Computed values

| crystal | space group | case | method | remark | computed VBM–CBM gap [eV] | experiment |
|---|---|---|---|---|---|---|
| millerite (NiS) | - | +2% biaxial strain in the (0001) plane | GGA-PBE | - | 0.00 | unstrained NiS (hexagonal NiAs-type, low-temperature phase, P63/mmc): band gap 0.15 eV (single crystal, optical reflectivity) |
| cristobalite SiO<sub>2</sub> | P4<sub>1</sub>2<sub>1</sub>2 | - | HSE06@PBE | - | 7.64 | SiO2 (amorphous): band gap 8.9 eV (approximate) |
| tetragonal strontium indium vanadium oxide SrInVO<sub>4</sub> | I4mm | at 2.5 GPa | GGA-PBEsol | - | 0.00 | - |
| hexagonal bismuth fluoride BiF<sub>5</sub> | P6<sub>3</sub>/mmc | - | r2SCAN+D3(BJ) | doubtful | 2.81 | - |
| HgSnNAs | R3m | - | GGA-PBEsol | - | 0.00 | - |
| ThCr2Si2-type ScCo<sub>2</sub>Si<sub>2</sub> | - | - | GGA-PBEsol | - | 0.00 | - |
| tetragonal Cr-Mn-Ga-Al compound Cr<sub>3</sub>MnGaAl | P4mm | - | r²SCAN | - | 0.00 | - |
| orthorhombic Mn-Cu-Al compound Mn<sub>2</sub>CuAl | Pmmm | +2.25% shear strain between [010] and [100] | PBE+rVV10L | - | 0.00 | - |
| trigonal gallium aluminum nitride Ga<sub>3</sub>AlN<sub>4</sub> | P3m1 | -2.4% biaxial strain in the (10-10) plane | PBE+D3(BJ) | - | 2.62 | Ga3AlN4 (alloy, P63mc): band gap 3.95 eV (film, 106 nm, 300 K, spectroscopic ellipsometry) |
| hexagonal InN | - | - | r2SCANh | - | 0.68 | band gap 0.7 eV (approximate) |
| tetragonal Li-Pt-Pd compound LiPt<sub>6</sub>Pd | P4/mmm | -2% uniaxial strain along [001] | GGA-PBEsol | - | 0.00 | - |
| orthorhombic magnesium zinc oxide Mg<sub>2</sub>Zn<sub>3</sub>O<sub>5</sub> | Imm2 | -2.25% biaxial strain in the (001) plane, other dimensions held | r2SCAN+D3(BJ) | - | 2.20 | Zn0.6Mg0.4O (alloy, wurtzite, P63mc): optical gap 4.35 eV (film, 298 K, approximate, excitonic absorption edge, barrier layers, optical transmittance) |
| trigonal InGa<sub>2</sub>PAs<sub>2</sub> | P3m1 | - | HSE | - | 0.60 | - |
| orthorhombic HfZrGe<sub>2</sub>O<sub>8</sub> | Pmm2 | - | HSE06@PBE | - | 2.41 | - |
| triclinic Na<sub>5</sub>H<sub>7</sub>Se<sub>4</sub>O<sub>18</sub> | P-1 | +2.4% biaxial strain in the (010) plane | HSE06@PBE | - | 5.63 | - |
| RuRhAl2 | P4/mmm | +1% uniaxial strain along [110] | TPSS | - | 0.00 | - |